Simulation summary

| Crystal | Space group | Functional | Remark | Result | experimental value |
|---|---|---|---|---|---|
| orthorhombic CaGe$_{2}$O$_{3}$ | Pnma | HSE06 | - | calculated smallest direct gap 2.20 eV | - |
| Cd2Ge3O8 | C2/m | HSE06 | - | calculated smallest direct gap 3.68 eV | - |
| tetragonal Li$_{2}$MgGeTe$_{4}$ | I$\bar{4}$ | HSE06 | - | calculated smallest direct gap 2.15 eV; calculated band gap including spin-orbit coupling 1.65 eV | - |
| triclinic Sr$_{3}$Al$_{2}$O$_{6}$ | P1 | HSE06 | - | calculated smallest direct gap 4.89 eV; crystal density 3.63 g/cm3; signed distance to the hull of all other phases (positive above) 103 meV/atom | Sr3Al2O6 (Pa-3): band gap 6.3 eV |
| monoclinic CdBe$_{2}$Te$_{3}$ | Cc | HSE06 | - | calculated smallest direct gap 2.98 eV; crystal density 5.46 g/cm3 | - |
| rhombohedral ordered Sn$_{0.75}$Ge$_{0.25}$Te | R3m | HSE06 | - | calculated smallest direct gap 0.33 eV | - |
| orthorhombic K$_{3}$AsSe$_{4}$ | Pnma | HSE06 | - | calculated smallest direct gap 2.31 eV; crystal density 3.18 g/cm3; signed distance to the hull of all other phases (positive above) -20 meV/atom | - |
| tetragonal ordered Mg$_{0.5}$Cd$_{0.5}$Te | I$\bar{4}$2d | HSE06 | - | calculated smallest direct gap 2.45 eV | - |
| monoclinic ordered Ga$_{0.25}$Al$_{0.75}$N | Pm | r²SCAN | - | calculated smallest direct gap 4.15 eV | Ga0.25Al0.75N (alloy, P63mc): band gap 5.2 eV (film, doped, 295 K, photoluminescence) |
| cubic Ca$_{4}$Nb$_{6}$O$_{19}$ | I23 | HSE06 | - | calculated smallest direct gap 3.53 eV | - |
| monoclinic BaCe(PO$_{4}$)$_{2}$ | C2/m | HSE06 | - | calculated smallest direct gap 3.32 eV; calculated band gap including spin-orbit coupling 3.20 eV | - |
| hexagonal LaF$_{3}$ | P6$_{3}$/mmc | HSE06+D3 | - | calculated smallest direct gap 9.57 eV; crystal density 6.03 g/cm3; signed distance to the hull of all other phases (positive above) 21 meV/atom | LaF3 (P-3c1): band gap 10.0 eV (approximate value), density 5.94 g/cm³ (given as specific gravity) |
| rhombohedral Ca$_{2}$PbSnTe$_{4}$ | R$\bar{3}$m | HSE06 | - | calculated smallest direct gap 1.73 eV | - |
| tetragonal TbZnPO | P4/nmm | HSE06 | 4f levels left out | calculated smallest direct gap 1.98 eV; calculated band gap including spin-orbit coupling 1.95 eV | - |
| trigonal GaSiO$_{3}$ | P$\bar{3}$1m | HSE06 | - | calculated smallest direct gap 5.41 eV; crystal density 4.24 g/cm3; signed distance to the hull of all other phases (positive above) 63 meV/atom | - |
| BiNaCs2Br6 | No. 225 | HSE06 | - | calculated smallest direct gap 4.10 eV | - |
| Cd2SnSiP4 | I-4 | HSE06 | - | calculated smallest direct gap 1.96 eV; calculated band gap including spin-orbit coupling 1.95 eV | - |
| WMoO4 | Cmmm | r2SCAN+U | - | calculated smallest direct gap 0.51 eV | - |
| gurimite (Ba$_{3}$V$_{2}$O$_{8}$) | - | HSE06 | - | calculated smallest direct gap 5.55 eV | optical gap 3.57 eV (powder, diffuse reflectance edge) |
| stannite Cu2ZnSiTe4 | I-42m | HSE06 | - | calculated smallest direct gap 1.16 eV | band gap 1.47 eV (tetragonal) |
| orthorhombic KSrPO$_{4}$ | Pnma | HSE06 | - | calculated smallest direct gap 7.23 eV | - |
| triclinic Ca$_{2}$TiSnSi$_{2}$O$_{10}$ | P$\bar{1}$ | HSE06 | - | calculated smallest direct gap 5.12 eV; crystal density 4.04 g/cm3; signed distance to the hull of all other phases (positive above) 3 meV/atom | - |
| trigonal BaCa$_{2}$O$_{3}$ | P$\bar{3}$m1 | HSE06 | - | calculated smallest direct gap 4.07 eV | - |
| trigonal SrBi$_{2}$O$_{6}$ | P$\bar{3}$1m | HSE06+D3 | - | calculated smallest direct gap 3.15 eV; crystal density 7.22 g/cm3; signed distance to the hull of all other phases (positive above) 45 meV/atom | - |